[r²SCAN] Cs2NaWF6 (space group #225), Rb on the Cs site (Rb_Cs), 1 in 6: a = 8.773 Å, mean distance between the dopant and its 12 nearest neighbours = 3.022 Å, per-atom volume change ΔV/V0 = -1.431 %
[r²SCAN] LaRhCoAs2 (space group #129), Ga on the As site (Ga_As) (5-fold site), 25% Ga: a = 4.282 Å, c-axis lattice parameter = 9.564 Å, mean distance between the dopant and its 5 nearest neighbours = 2.530 Å, per-atom volume change ΔV/V0 = 1.218 %
[r²SCAN] Pt2Ni3B2 (space group #12): a = 8.019 Å, lattice constant b = 3.016 Å, c-axis lattice parameter = 6.553 Å
[r²SCAN] NiAs-type SnCu, As on the Cu site (As_Cu), 12.5% As: a = 4.229 Å, c-axis lattice parameter = 5.020 Å, mean distance between the dopant and its 8 nearest neighbours = 2.802 Å, per-atom volume change ΔV/V0 = 4.967 %
[HSE06] CsRbIn2O2 (space group Cm): a = 14.14 Å, lattice constant b = 3.599 Å, c-axis lattice parameter = 6.619 Å, crystallographic density Dx = 4.914 g/cm3, ⟨dNN⟩ = 2.460 Å, β (conventional cell) = 105.6 °
[PBEsol] magnesium telluride (space group #44), As on the Te site (As_Te), under +0.5% of biaxial strain in the (110) plane, 1 in 16: a = 4.474 Å, lattice constant b = 4.577 Å, c-axis lattice parameter = 6.473 Å, mean distance between the dopant and its 4 nearest neighbours = 2.587 Å, per-atom volume change ΔV/V0 = -1.295 %
[r²SCAN] In3GaP2As2 (space group #115): a = 4.161 Å, c-axis lattice parameter = 23.67 Å
[HSE06] Fr2ScAgCl6 (space group #225): a = 10.61 Å, crystallographic density Dx = 4.510 g/cm3, ⟨dNN⟩ = 2.784 Å, average distance from Fr to its 12 nearest neighbors = 3.755 Å
[r²SCAN] AgIBr2 (space group #12), Cd on the Ag site (Cd_Ag), 1 in 8: a = 7.498 Å, lattice constant b = 4.211 Å, c-axis lattice parameter = 8.108 Å, mean distance between the dopant and its 6 nearest neighbours = 2.823 Å, per-atom volume change ΔV/V0 = 0.284 %
[r²SCAN] Hf2TaIr (space group #123): a = 3.265 Å, c-axis lattice parameter = 6.956 Å, crystallographic density Dx = 16.35 g/cm3, ⟨dNN⟩ = 2.860 Å, min. internuclear distance = 2.828 Å
[r²SCAN] NbW4MoC6 (space group #187): a = 2.931 Å, c-axis lattice parameter = 17.05 Å
[PBEsol] manganese(II) oxide (space group #166), Bi on the Mn site (Bi_Mn), under -3.6% of biaxial strain in the (0001) plane, 1 in 14: a = 3.033 Å, c-axis lattice parameter = 7.904 Å, mean distance between the dopant and its 6 nearest neighbours = 2.349 Å, per-atom volume change ΔV/V0 = 4.024 %
[r²SCAN] Ru2Co3NiAl6 (space group #47), Ge on the Al site (Ge_Al) (next to 6 Al, 4 Co, 2 Ni and 2 Ru), 1 in 12: a = 2.928 Å, lattice constant b = 5.778 Å, c-axis lattice parameter = 8.577 Å, mean distance between the dopant and its 14 nearest neighbours = 2.662 Å, per-atom volume change ΔV/V0 = 0.113 %
[r²SCAN] SrCaCuGe2Si (space group #69), Ti on the Ca site (Ti_Ca), 1 in 4: a = 8.236 Å, lattice constant b = 8.854 Å, c-axis lattice parameter = 14.22 Å, mean distance between the dopant and its 12 nearest neighbours = 3.154 Å, per-atom volume change ΔV/V0 = -2.841 %
[r²SCAN] λ-manganese dioxide, Sb on the Mn site (Sb_Mn), 1 in 8 (remark: not the ground state): a = 8.124 Å, mean distance between the dopant and its 6 nearest neighbours = 2.004 Å, per-atom volume change ΔV/V0 = 3.359 %
[r²SCAN] FePt3Ni12 (space group #69), Mn on the Ni site (Mn_Ni) (next to 8 Ni and 4 Pt), 1 in 24: a = 7.236 Å, lattice constant b = 7.238 Å, c-axis lattice parameter = 14.38 Å, mean distance between the dopant and its 12 nearest neighbours = 2.596 Å, per-atom volume change ΔV/V0 = 0.836 %
[r²SCAN] niobium diarsenide (space group #12), Bi on the As site (Bi_As) (8-fold site), 1 in 24: a = 9.441 Å, lattice constant b = 3.439 Å, c-axis lattice parameter = 7.876 Å, mean distance between the dopant and its 8 nearest neighbours = 2.955 Å, per-atom volume change ΔV/V0 = 1.466 %
[HSE06] clinopyroxene CaZnGe2O6 (space group C2/c): a = 10.19 Å, lattice constant b = 9.034 Å, c-axis lattice parameter = 5.448 Å, crystallographic density Dx = 4.764 g/cm3, ⟨dNN⟩ = 1.830 Å, β (conventional cell) = 105.5 ° [observed: a = 10.166, b = 9.01, c = 5.437 Å (published diffraction cell, on the paper's own axes)]
[r²SCAN] vanadium pentoxide (space group #2): a = 3.552 Å, lattice constant b = 4.301 Å, c-axis lattice parameter = 6.030 Å, crystallographic density Dx = 3.431 g/cm3, ⟨dNN⟩ = 1.697 Å, average distance from V to its 6 nearest neighbors = 1.973 Å [observed: V2O5 (shcherbinaite, Pmmn): density = 3.36 g/cm³ (synthetic)]
[r²SCAN] Zr3Ir4 (space group #148), Zn on the Ir site (Zn_Ir) (14-fold site), 1 in 16: a = 12.27 Å, c-axis lattice parameter = 5.604 Å, mean distance between the dopant and its 14 nearest neighbours = 2.971 Å, per-atom volume change ΔV/V0 = 0.057 %
[r²SCAN] CdSn2As2 (space group #166), Mg on the Cd site (Mg_Cd), 25% Mg: a = 4.059 Å, mean distance between the dopant and its 6 nearest neighbours = 2.865 Å, per-atom volume change ΔV/V0 = -0.570 %
[r²SCAN] chalcopyrite cadmium tin phosphide, Re on the Cd site (Re_Cd), 1 in 10: a = 5.892 Å, c-axis lattice parameter = 11.67 Å, mean distance between the dopant and its 4 nearest neighbours = 2.285 Å, per-atom volume change ΔV/V0 = -0.761 %
[r²SCAN] Mg2YPd (space group #63), Au on the Pd site (Au_Pd), 1 in 6: a = 4.213 Å, lattice constant b = 10.18 Å, c-axis lattice parameter = 8.254 Å, mean distance between the dopant and its 9 nearest neighbours = 2.877 Å, per-atom volume change ΔV/V0 = 0.700 %
[r²SCAN] Ti2Si3 (space group Fmmm), Sc substituting for Ti (11-fold site), 1 in 12: a = 6.904 Å, lattice constant b = 7.120 Å, c-axis lattice parameter = 12.05 Å, mean distance between the dopant and its 11 nearest neighbours = 2.836 Å, per-atom volume change ΔV/V0 = 1.223 %
[r²SCAN+D3(BJ)] monoclinic arsenic telluride: a = 14.55 Å, lattice constant b = 4.019 Å, c-axis lattice parameter = 9.955 Å, crystallographic density Dx = 6.099 g/cm3, ⟨dNN⟩ = 2.707 Å, β (conventional cell) = 95.05 ° [observed: a = 14.4 Å (300 K, on the paper's own axes), density = 6.25 g/cm³ (monoclinic)]
[r²SCAN] Li2Nb2Se3S (space group #156), W on the Nb site (W_Nb) (next to 3 S and 3 Se), 1 in 8: a = 3.475 Å, c-axis lattice parameter = 13.44 Å, mean distance between the dopant and its 6 nearest neighbours = 2.532 Å, per-atom volume change ΔV/V0 = -0.282 %
[r²SCAN] Zr2Pt2AlBi (space group #43), Co on the Pt site (Co_Pt), 1 in 8: a = 8.961 Å, lattice constant b = 8.953 Å, c-axis lattice parameter = 12.65 Å, mean distance between the dopant and its 8 nearest neighbours = 2.655 Å, per-atom volume change ΔV/V0 = -1.467 %
[r²SCAN] Y3MoC3 (space group #63): a = 8.826 Å, lattice constant b = 10.57 Å, c-axis lattice parameter = 5.156 Å
[PBEsol] IrCo9 (space group #187), Pd on the Co site (Pd_Co) (site 1 of 5), 11.1% Pd: a = 2.550 Å, c-axis lattice parameter = 20.23 Å, mean distance between the dopant and its 12 nearest neighbours = 2.639 Å, per-atom volume change ΔV/V0 = 4.290 %
[HSE06] LiBC2O4F2 (space group #63): a = 6.401 Å, lattice constant b = 11.72 Å, c-axis lattice parameter = 6.441 Å
[r²SCAN] Na2ScAgF6 (space group #146): a = 5.718 Å, c-axis lattice parameter = 14.99 Å
[r²SCAN+rVV10] PtTe (space group #166), Mg on the Pt site (Mg_Pt), 3.85% Mg: a = 3.976 Å, c-axis lattice parameter = 20.26 Å, mean distance between the dopant and its 6 nearest neighbours = 2.792 Å, per-atom volume change ΔV/V0 = 0.810 %